{"formula": "Ge5STe4", "sg": "Cm", "case": "(010) surface, 6.2 Å film", "xc": "DFT-PBE", "E_surf [J/m^2]": 0.31}
{"formula": "Sc₂O₃ (112̄0) surface", "sg": "R3m", "case": "slab thickness = 6.8 Å", "experiment": "bulk Sc2O3 (Ia-3): band gap = 6.0 eV (approximate)", "xc": "DFT-PBEsol", "computed band gap [eV]": 3.22}
{"formula": "Ti₃CN₂", "sg": "C2/c", "xc": "MACE-MPA-0 (machine-learned potential)", "modulus of rigidity (Hill average) [GPa]": 206.4, "E_Hill [GPa]": 498.6}
{"formula": "Hf₃CN₂", "sg": "P2/m", "case": "H atom occupying a N lattice site (site 1 of 3), on 1 of 8 sublattice sites", "xc": "DFT-PBEsol", "substitutional energy [eV]": 2.80}
{"formula": "In₂AlPAs₂", "sg": "Cm", "case": "neutral As on the Al site, 30-atom simulation cell", "xc": "HSEsol", "computed maximum gap around the Fermi energy [eV]": 1.296, "computed HOMO-LUMO energy gap ΔEHL [eV]": 1.296}
{"formula": "CeHfN₂ (1 1 0) surface", "sg": "P4/mmm", "case": "slab thickness = 4.8 Å", "xc": "DFT-PBEsol", "electron work function [eV]": 2.46}
{"formula": "4H-NbSe₂", "case": "two-dimensional crystal, 4L", "experiment": "NbSe2 (P63/mmc): work function = 5.9 eV", "xc": "DFT-r2SCAN", "electron work function [eV]": 5.75}
{"formula": "wurtzite InAs (101̄0) surface", "case": "slab thickness = 11.3 Å", "experiment": "InAs (cubic, F-43m): electron affinity = 4.9 eV", "xc": "DFT-PBE", "conduction band minimum below the vacuum level [eV]": 4.35}
{"formula": "OsNi₃B₄", "sg": "Pm", "xc": "MS2", "near-Fermi-level density of states (DOS, window half-width ≈ 0.4 eV) [states/eV per atom]": 0.343}
{"formula": "Bi2Sb4Se3Te6", "sg": "C2/m", "case": "sheet, 2 layers", "xc": "PBE+D3(BJ)", "cleavage energy Ecl [J/m^2]": 0.43}
{"formula": "WMoS2Se2", "sg": "Pm", "case": "Sb substituting for Se (site 1 of 4), 1 in 8", "xc": "PBE+D3(BJ)", "a [Å]": 5.585, "b [Å]": 3.215, "lattice parameter c [Å]": 12.62, "mean dopant-site bond length (CN = 3) [Å]": 2.743, "relative change in volume per atom [%]": 0.672}
{"formula": "AlTaCSi", "sg": "R3m", "case": "Ga atom occupying a Si lattice site, on 1 of 7 sublattice sites", "xc": "SevenNet-l3i5 (machine-learned potential)", "remark": "doubtful: it relaxed to a cell whose proportions differ from the given one's by over 8%", "substitutional energy [eV]": 0.04}
{"formula": "NiCuSi", "sg": "F4̄3m", "case": "neutral Si monovacancy, vs. pure elements, 24 atoms/cell", "xc": "DFT-r2SCAN", "remark": "doubtful: it includes the strain energy of another functional's geometry", "defect formation energy [eV]": 2.93}
{"formula": "Pd₅Pt₃Ge₄Si₄", "sg": "Cm", "xc": "DFT-PBE", "ΔEf [eV per atom]": -0.53}
{"formula": "ZnCdAl₄O₈", "sg": "F4̄3m", "xc": "DFT-PBE", "longitudinal sound velocity vl (polycrystalline) [km/s]": 7.761, "vt (polycrystal) [km/s]": 4.081, "Debye temperature ΘD from the average sound velocity [K]": 623.5}
{"formula": "InGa₃Te₄", "sg": "P3m1", "case": "Zn atom occupying an In lattice site, on 1 of 4 sublattice sites", "xc": "PBE+D3(BJ)", "substitutional energy [eV]": 0.38}
{"formula": "Ti₂SiO₆", "sg": "C2", "xc": "DFT-PBEsol", "density ρ [g/cm³]": 2.298, "nearest-neighbor distance averaged over all atoms [Å]": 1.707, "a [Å]": 9.360, "b [Å]": 5.612, "lattice parameter c [Å]": 6.046, "conventional-cell β [deg]": 90.36}
{"formula": "MnP-type RuAs (0 0 1) surface", "case": "slab thickness = 12.7 Å", "xc": "DFT-r2SCAN", "electron work function [eV]": 5.00}
{"formula": "TiGaSb (1 0 0) surface", "sg": "Fdd2", "case": "slab thickness = 5.3 Å", "xc": "DFT (LDA)", "electron work function [eV]": 4.53}
{"formula": "HfN", "sg": "P6₃/mmc", "xc": "BLYP", "remark": "doubtful", "⟨vF⟩ [10⁵ m/s]": 4.913}
{"formula": "Ge₂SeS₃", "sg": "P1", "xc": "DFT-PBEsol", "remark": "doubtful: the cell and its end members may not have kept one structure", "excess enthalpy over a mechanical mixture of Fdd2 GeSe₂ and Fdd2 GeS₂ [meV per atom]": 2.004}
{"formula": "4H-Ag", "sg": "P63/mmc", "case": "Au substituting for Ag (site 2 of 2), 6.25% Au", "xc": "DFT-PBEsol", "remark": "doubtful", "near-Fermi-level density of states (DOS, window half-width ≈ 0.4 eV) [states/eV per atom]": 0.280}
{"formula": "Cu", "sg": "Fm-3m", "case": "(111) surface, 16.4 Å film", "experiment": "Cu (Fm-3m): mean surface energy = 1.75 J/m² (in ultra high vacuum or helium)", "xc": "EAM (force field)", "E_surf [J/m^2]": 1.24}
{"formula": "GeSb2Se2Te2", "sg": "R3m", "case": "neutral F interstitial, 28-atom cell, from the pure elements", "xc": "PET-MAD-S 1.6 (machine-learned potential)", "remark": "doubtful: it includes the strain energy of another functional's geometry", "defect formation energy [eV]": -2.49}
{"formula": "In₄GaAs₅", "sg": "Cm", "case": "Sn atom occupying an In lattice site (site 4 of 4), on 1 of 12 sublattice sites", "xc": "DFT-r2SCAN", "remark": "doubtful", "substitutional energy [eV]": 1.12}
{"formula": "CdHgAsI", "sg": "R3m", "xc": "DFT (LDA)", "mean atomic volume [Å^3/atom]": 31.8}
{"formula": "TiNbAl₆", "sg": "C2/m", "case": "Ge atom occupying an Al lattice site (next to 8 Al, 1 Nb and 3 Ti), on 1 of 18 sublattice sites", "xc": "PW91", "near-Fermi-level density of states (DOS, window half-width ≈ 0.4 eV) [states/eV per atom]": 0.278}
{"formula": "Si₄GeC₃", "sg": "P3m1", "xc": "DFT (LDA)", "remark": "doubtful: the cell and its end members may not have kept one structure", "excess enthalpy over a mechanical mixture of P63mc SiC and P63mc SiGe [meV per atom]": 245.3}
{"formula": "MnFe (1 1 0) surface", "sg": "P4/mmm", "case": "slab thickness = 6.9 Å", "xc": "DFT-PBEsol", "remark": "doubtful", "near-Fermi-level density of states (DOS, window half-width ≈ 0.2 eV) [states/eV per atom]": 1.760}
{"formula": "LuS", "sg": "P6₃/mmc", "experiment": "LuS (Fm-3m): volume = 18.82 Å³/atom (diffraction)", "xc": "DFT-r2SCAN", "mean atomic volume [Å^3/atom]": 19.7}
{"formula": "Ba₂ReGeO₆", "sg": "P3̄m1", "xc": "rSCAN", "remark": "doubtful: it includes the strain energy of another functional's geometry", "excess enthalpy over a mechanical mixture of P63/mmc BaReO₃ and P63/mmc BaGeO₃ [meV per atom]": 19.54}
{"formula": "WRuO₄ (1 0 0) surface", "sg": "Cmmm", "case": "slab thickness = 3.4 Å", "xc": "DFT-PBE", "nearest-neighbor distance averaged over all atoms [Å]": 1.928, "extent of the slab's atomic coordinates along the surface normal [Å]": 2.521, "smallest interatomic separation [Å]": 1.895}